LDA predicts that a (100) slab of ordered Sn$_{0.5}$Ge$_{0.5}$O$_{2}$ (Cmmm) (slab thickness = 12.9 Å) has a calculated bandgap energy of 0.8 eV. HSE06@PBE gives a (110) slab of LiF (Fm$\bar{3}$m) (slab thickness = 15.6 Å) a calculated bandgap energy of 8.1 eV. Experimentally, bulk LiF (Fm-3m) has a band gap of 14.0 eV (approximate value). LDA gives wurtzite InP a calculated bandgap energy of 0.6 eV. Measurements on InP (P63mc) find a band gap of 1.42 eV (nanostructure, 300 K, photoluminescence). PBE+D3(BJ) predicts that a freestanding sheet of TiS$_{2}$ (P$\bar{3}$m1) (layer count 1) has a calculated bandgap energy of 0.0 eV. Measurements on TiS2 (P-3m1) find a band gap of 1.0 eV (film, 1 layer, ARPES). r2SCAN+D3(BJ) gives In2SeS (P3m1) a calculated bandgap energy of 0.9 eV. PBEsol predicts that a (0001) slab of corundum-type In$_{2}$O$_{3}$ (slab thickness = 7.4 Å) has a calculated bandgap energy of 1.5 eV. Experimentally, bulk In2O3 (corundum type, R-3c) has a band gap of 3.0 eV (approximate). PBEsol predicts that a (11$\bar{2}$0) slab of In$_{2}$AlSb$_{3}$ (P3m1) (slab thickness = 6.8 Å) (remark: doubtful: the gap is so narrow that the bands may be crossed or inverted) has a calculated bandgap energy of 0.1 eV. HSE06@PBE predicts that a (001) slab of stishovite (SiO$_{2}$) (slab thickness = 4.0 Å) has a calculated bandgap energy of 4.0 eV. In experiments on bulk SiO2 (P42/mnm), the optical gap is 8.75 eV (single crystal, 290 K, optical absorption threshold). PBE gives ilmenite-type LiNbO$_{3}$ (R$\bar{3}$) a calculated bandgap energy of 4.0 eV. As measured, LiNbO3 (R3c) has an optical gap of 3.81 eV (optical absorption). PBE0@PBE predicts that a (11$\bar{2}$0) slab of ordered Cd$_{0.5}$Hg$_{0.5}$S (R3m) (slab thickness = 6.3 Å) has a calculated bandgap energy of 2.8 eV. HSE06@PBE predicts that B$_{4}$AlSb$_{2}$As$_{3}$ (Imm2) has a calculated bandgap energy of 1.2 eV. rev-vdW-DF2 predicts that Ag2Cr3Se6Te (P-62m) has a calculated bandgap energy of 0.0 eV.